Compound; Symmetry; System; Functional; Result; measured
stannite-type HgCu2GeS4; -; Ni dopant on a Cu site (Ni(Cu)), 1 out of 8; GGA-PBEsol; "unit cell dimension a 5.448 Å; unit-cell edge length c 10.47 Å; ⟨d_NN⟩ (dopant site, 4-fold coordination) 2.201 Å; per-atom volume change ΔV/V_0 -0.465 %"; -
ordered Si0.5Sn0.5; No. 160; Sb dopant on a Sn site (Sb(Sn)) (site 4 of 5), doped with 20% antimony; GGA-PBEsol; "unit cell dimension a 4.191 Å; unit-cell edge length c 53.38 Å; ⟨d_NN⟩ (dopant site, 4-fold coordination) 2.849 Å; per-atom volume change ΔV/V_0 0.922 %"; -
hexagonal zinc telluride; No. 186; -; GGA-PBE; "unit cell dimension a 4.361 Å; unit-cell edge length c 7.170 Å; density 5.427 g/cm3; ⟨d_NN⟩ 2.675 Å; mean Zn–neighbor distance (4 nearest neighbors) 2.677 Å"; "a = 4.27, c = 6.99 Å (diffraction); ZnTe (zincblende, F-43m): density 5.636 g/cm³"
titanium monosilicide; No. 65; Ge dopant on a Si site (Ge(Si)), doped with 12.5% germanium; GGA-PBEsol; "unit cell dimension a 3.619 Å; cell parameter along the b axis 4.165 Å; unit-cell edge length c 3.792 Å; ⟨d_NN⟩ (dopant site, 12-fold coordination) 2.754 Å; per-atom volume change ΔV/V_0 1.171 %"; -
SnGeSeTe; No. 160; -; r²SCAN; "unit cell dimension a 4.206 Å; unit-cell edge length c 22.06 Å; density 5.867 g/cm3; ⟨d_NN⟩ 2.829 Å; minimum nearest-neighbour distance 2.824 Å"; -
ScSbSeTe2; R3m; -; PBE+D3(BJ); "unit cell dimension a 4.078 Å; unit-cell edge length c 29.31 Å; density 5.913 g/cm3; ⟨d_NN⟩ 2.838 Å; average layer spacing d_avg 9.770 Å"; -
BiAlW; No. 107; -; GGA-PBE; "unit cell dimension a 3.522 Å; unit-cell edge length c 9.164 Å; density 12.27 g/cm3; ⟨d_NN⟩ 2.804 Å; minimum nearest-neighbour distance 2.781 Å"; -
AlGa2NAs2; No. 44; -; GGA-PBE; "unit cell dimension a 3.736 Å; cell parameter along the b axis 3.829 Å; unit-cell edge length c 15.70 Å"; -